{"compound": "YbAl2", "space_group": "Fd-3m", "method": "PBE+D3", "volume [Å³ per atom]": 19.5}
{"compound": "zinc-blende HgSe", "space_group": "F-43m", "method": "B3LYP", "volume [Å³ per atom]": 31.3, "measured": "volume 27.98 Å³/atom (diffraction)"}
{"compound": "Cs2AgVS4", "space_group": "#70", "method": "AM05", "volume [Å³ per atom]": 31.5, "measured": "volume 30.87 Å³/atom (diffraction)"}
{"compound": "EuB6 (europium hexaboride)", "space_group": "#221", "method": "r²SCANh", "volume [Å³ per atom]": 10.3, "measured": "volume 10.51 Å³/atom (diffraction)"}
{"compound": "Cs2AgF4", "space_group": "#64", "method": "PBE+D3", "volume [Å³ per atom]": 21.8, "measured": "Cs2AgF4 (I4/mmm): volume 21.27 Å³/atom (diffraction)"}
{"compound": "manganese(II) aluminate spinel", "method": "B3LYP", "volume [Å³ per atom]": 10.0}
{"compound": "CoSb3", "space_group": "Im-3", "method": "AM05", "volume [Å³ per atom]": 22.6, "measured": "volume 23.69 Å³/atom (diffraction)"}
{"compound": "LaPt", "space_group": "#63", "method": "r²SCANh", "volume [Å³ per atom]": 25.3}
{"compound": "γ-trigermanium tetranitride", "method": "r2SCAN", "volume [Å³ per atom]": 10.0}
{"compound": "scheelite-type lead molybdenum oxide", "system": "on the r2SCAN structure", "method": "AFQMC", "remark": "in a supercell of 12 atoms, carried to the infinite crystal by the RPA", "volume [Å³ per atom]": 14.8, "measured": "volume 14.90 Å³/atom (diffraction)"}
{"compound": "cubic perovskite potassium trifluoromanganate", "method": "vdW-DF-cx", "volume [Å³ per atom]": 14.7, "measured": "volume 14.66 Å³/atom (190 K, diffraction)"}
{"compound": "CaCl2-type calcium dibromide", "space_group": "#58", "method": "RPBE", "volume [Å³ per atom]": 36.7, "measured": "volume 32.74 Å³/atom (diffraction)"}